## S1 Se1 Si1 [P2₁/c, no. 14]
optB86b-vdW results
average volume per atom: 24.9 Å³ per atom

## Mg3Si4O10F2 [P-1]
DFT-r2SCAN results
average volume per atom: 12.0 Å³ per atom

## Ti7O13 [P-1]
DFT-r2SCAN results
average volume per atom: 10.5 Å³ per atom
experimental value: volume 10.52 Å³/atom (diffraction)

## Ca2 Ga3 [Cmcm, no. 63]
DFT-r2SCAN results
average volume per atom: 25.6 Å³ per atom